- cubic Ni₃Sb₄O₆F₆ (space group I4̄3m, cubic): PBE+U net magnetization 0.10 μB/atom
- L21 SnFeRh₂: GGA-PBEsol net magnetization 0.90 μB/atom [measured: SnFeRh2 (tetragonally distorted Heusler, I4/mmm): saturation moment per atom 0.925 μB (4.2 K)]
- gaspéite (nickel carbonate), under biaxial strain of +1% in the (0001) plane: GGA-PBEsol net magnetization 0.00 μB/atom
- orthorhombic VHfO₄ (space group Pmc2₁, orthorhombic): optB86b-vdW net magnetization 0.17 μB/atom
- Cu5Ni (space group P-6m2): r²SCAN net magnetization 0.04 μB/atom
- orthorhombic SnInAu₃Ni₃ (space group Pmm2, orthorhombic): GGA-PBEsol net magnetization 0.06 μB/atom
- orthorhombic Ni₂CoFe (space group Pmm2, orthorhombic), +1% strain applied along the [001] axis: LDA net magnetization 1.36 μB/atom
- L10 FePd: GGA-PBE net magnetization 1.62 μB/atom [measured: Fe0.5Pd0.5 (alloy, Fm-3m): saturation moment per atom 1.586 μB]
- α-ferrous sulfate (space group Cmcm, orthorhombic), ferromagnetic order: revPBE net magnetization 0.67 μB/atom
- tetragonal GaNiCoTi (space group P4mm, tetragonal), keeping the TiCoNiAl lattice: r²SCAN net magnetization 0.34 μB/atom
- triclinic CrZn₂As₂O₉ (space group P1, triclinic): PBE+U net magnetization 0.14 μB/atom
- NbCrS₄, two-dimensional structure, keeping the CrNbSe₄ lattice: optB86b-vdW net magnetization 0.48 μB/atom
- Li2MnF5 (space group C2/c), -1% uniaxial strain along [010]: GGA-PBEsol (remark: not the ground state) net magnetization 0.50 μB/atom
- rhombohedral HfTi₂SrO₆ (space group R32, rhombohedral), at 6 GPa: GGA-PBE net magnetization 0.13 μB/atom
- L12 Fe₃Pd (space group Pm3̄m, cubic): WC net magnetization 2.07 μB/atom
- rhombohedral AlRuBi₂O₆ (space group R3, rhombohedral), keeping the Bi₂RuFeO₆ lattice: PBE+U net magnetization 0.09 μB/atom